Calculated properties

| crystal | symmetry | case | method | remark | result | expt. |
|---|---|---|---|---|---|---|
| NbSiC2 | R3m | - | DFT (PBE) | - | average DOS within approximately ±0.2 eV of the Fermi level 0.469 states/eV per atom; average Fermi velocity 3.335 10⁵ m/s | - |
| zinc-blende manganese arsenide | - | - | MACE-MPA-0 (machine-learned potential) | - | V/N 23.4 Å³/atom | MnAs (Pnma): volume = 16.73 Å³/atom (diffraction) |
| zinc selenide (ZnSe) | - | - | PBE0@PBE | - | calculated E_g^dir 3.096 eV | band gap = 2.7 eV (bulk) |
| Ta4Fe2C | Fd-3m | - | DFT (PBE) | - | V/N 14.2 Å³/atom | - |
| zinc silicon nitride (ZnSiN2) | R3m | at 15 GPa | r2SCAN meta-GGA | - | calculated E_g^dir 1.501 eV | - |
| SrCdZnAs2 | P3m1 | +3% biaxial strain in the (0001) plane | DFT (PBE) | without LO-TO splitting | highest-frequency Γ mode without LO–TO splitting 172 cm^-1 | - |
| CdSb | F-43m | - | r2SCAN meta-GGA | - | average DOS within approximately ±0.2 eV of the Fermi level 0.839 states/eV per atom; average Fermi velocity 5.949 10⁵ m/s | - |
| Ga3NAs2 | P3m1 | - | DFT-LDA | - | average DOS within approximately ±0.2 eV of the Fermi level 0.101 states/eV per atom | - |
| vanadium pentoxide (V2O5) | I4/mmm | - | DFT (PBEsol) | - | average DOS within approximately ±0.2 eV of the Fermi level 0.302 states/eV per atom | - |
| NaKNiF4 | I4mm | -1.2% biaxial strain in the (001) plane | LDA+U | - | magnetization M 0.29 μB per atom | - |
| ZrTi5N6 | C2/m | +1.5% uniaxial strain along [100] | GFN1-xTB (tight binding) | - | energy relative to the unstrained structure 2.073 meV/atom; axial stress under uniaxial loading (tensile positive) 4.163 GPa | - |
| ZrSn3S3Se5 | Pm | - | PET-OMat-S+D3(BJ) (machine-learned potential) | - | G_Hill 18.19 GPa; VRH Young's modulus 46.52 GPa; Poisson's ratio from the Hill-averaged bulk and shear moduli 0.279 | - |
| Mn4FeC2 | P1 | - | DFT (PBE) | - | magnetization M 0.00 μB per atom | - |
| ordered In0.5Al0.5Sb | P-4m2 | - | PBE+SOC | doubtful: the gap is so narrow that the bands may be crossed or inverted | calculated electronic band gap 0.05 eV | - |
| W5MoN6 | P-6m2 | +1% biaxial strain in the (0001) plane | DFT (PBE) | - | average DOS within approximately ±0.4 eV of the Fermi level 0.553 states/eV per atom; energy relative to the unstrained structure 3.976 meV/atom; mean in-plane normal stress in the tension-positive convention 6.311 GPa | - |
| Li8VO6 | R-3 | +2% biaxial strain in the (0001) plane | DFT (PBEsol) | - | highest spin moment of any atom 0.831 μ_B | - |